DFT results

DFT (PBEsol) predicts that monoclinic In1 O6 V2 in C2/m (under biaxial strain of +1.5% in the (001) plane) has a V/N of 11.5 A^3/atom.
MACE-MPA-0 (machine-learned potential) gives monoclinic Cr1 N4 Nb1 Ti2 in C2/m (remark: without LO-TO splitting) a highest Γ-point phonon frequency of 526 cm⁻¹.
GFN1-xTB (tight binding) gives In4BPAs4 in Imm2 a lowest zone-center optical phonon frequency (negative if imaginary) of -267.4 cm⁻¹.
r2SCAN0 predicts that KNbO3 in P4mm has a calculated Eg (direct) of 4.979 eV.
r2SCAN meta-GGA predicts that tetragonal Co1 F3 Rb1 in P4/mmm (using the KCoF3 cell parameters) has a density of states within about 0.4 eV of the Fermi energy of 0.695 states/eV per atom and a largest on-site spin moment of 2.728 Bohr magnetons. Measurements on unstrained Co1 F3 Rb1 (phase not stated) find an ordered moment of 3 μB (for Co, 4.2 K).
HSE06+BSE predicts that triclinic ordered Rb0.5K0.5HSO3 in P1 (uniaxial strain ∥ [001]: +3%) has an Eb (lowest direct exciton) of 2.308 eV, a lowest bright exciton energy of 4.328 eV and an index of refraction at 589 nm (excitons included) of 1.676.
r2SCAN meta-GGA gives LuInSc2Tl4Se8 in C2/m a V/N of 27.0 A^3/atom.
DFT (PBEsol) gives tetragonal Fe2 Sn1 U2 in P4/mbm a density ρ of 13.76 g/cc, a mean nearest-neighbour distance of 2.656 Å, an a-axis lattice constant of 7.173 Å, a c of 3.314 Å and a mean distance between the iron site and the 9 closest atoms of 2.718 Å. In the lab, it shows a = 7.296 Å (X-ray diffraction).
PBEsol+DMFT gives rhombohedral Ca4 Ni1 Se5 in R-3m a largest long-lived d-shell local moment in the paramagnetic state of 1.875 Bohr magnetons and a maximum instantaneous local moment of a d shell of 1.915 Bohr magnetons.
SG4 gives YPdAu4 in Cmcm a density of states within about 0.4 eV of the Fermi energy of 0.332 states/eV per atom and an E − E(R3m) of 18.01 meV/atom.
DFT (PBEsol) predicts that OsAg2CuO4 in P2/m has a formation energy from the elements of -0.52 eV/atom.
r2SCAN meta-GGA gives Au4AgCuAl2 in R-3m (+6.75% shear strain between [11-20] and [1-100]) a density of states within about 0.2 eV of the Fermi energy of 0.248 states/eV per atom, an E(ε) − E(0) of 9.517 meV/atom and a shearing stress (τ) of 2.657 GPa.
WC predicts that tetragonal Cu1 Ga1 Ni2 in P4/mmm (using the Ni2CuSn cell parameters) has a total magnetic moment per atom of 0.00 μB/atom.
DFT (PBEsol) gives tetragonal ordered Mg0.4Cd0.6S0.8Se0.2 in I-4m2 (using the Mg2Zn3S4Se cell parameters) a mean nearest-neighbour distance of 2.375 Å and a mean distance between the cadmium site and the 4 closest atoms of 2.410 Å.
HSE06 hybrid DFT predicts that ThNF in R-3m has a stiffness matrix element C13 of 90.73 GPa, a stiffness matrix element C33 of 206.9 GPa, a stiffness matrix element C44 of 69.05 GPa, a Hill-averaged Poisson ratio of 0.296, a longitudinal wave velocity of the polycrystalline aggregate of 4.972 km/s and a polycrystalline shear wave velocity of 2.674 km/s.
PET-MAD-S 1.6 (machine-learned potential) predicts that AgCuF6 in P312 (+2.4% shear strain between [1-100] and [0001]) has an E(ε) − E(0) of 0.367 meV/atom and a shearing stress (τ) of 0.485 GPa.
HISS gives tetragonal C4 Cr4 Mo2 Nb1 Zr1 in I4mm (under 5 GPa pressure) a calculated bandgap energy of 0.00 eV.
r2SCAN meta-GGA gives monoclinic Ba1 Ca5 O6 in C2/m (under biaxial strain of +1.5% in the (001) plane) a calculated bandgap energy of 3.74 eV.
DFT (PBEsol) predicts that rhombohedral Al3 As6 In4 N1 in R3m (under biaxial strain of +4.5% in the (0001) plane) has an E(ε) − E(0) of 37.23 meV/atom and a mean in-plane normal stress in the tension-positive convention of 5.208 GPa.
r2SCAN meta-GGA gives Ru2PO5 in I41/amd a density ρ of 5.686 g/cc, a mean nearest-neighbour distance of 1.732 Å, an a-axis lattice constant of 5.385 Å, a c of 12.61 Å and a mean distance between the ruthenium site and the 6 closest atoms of 2.083 Å.
DFT (PBEsol) predicts that monoclinic As1 Pb1 Sc4 Te2 in P2/m has a density of states within about 0.2 eV of the Fermi energy of 0.408 states/eV per atom, a G_VRH of 40.34 GPa, a Young's modulus E in the Hill approximation of 101.9 GPa, a Hill-averaged Poisson ratio of 0.264, a longitudinal wave velocity of the polycrystalline aggregate of 4.464 km/s and a polycrystalline shear wave velocity of 2.530 km/s.
PBEsol+SOC predicts that orthorhombic Co5 Nb1 in Cmmm (spin polarisation off) has a density of states within about 0.4 eV of the Fermi energy of 1.610 states/eV per atom and an energy difference ΔE relative to the calculation started from ferromagnetic (FM) order of 38.90 meV per Co atom.
DFT (PBEsol) gives tetragonal N1 Ni1 Zn1 in P4/mmm a V/N of 10.8 A^3/atom.
r2SCAN meta-GGA predicts that monoclinic La1 Mn1 O3 in C2/m (remark: not the ground state) has a total magnetic moment per atom of 0.00 μB/atom.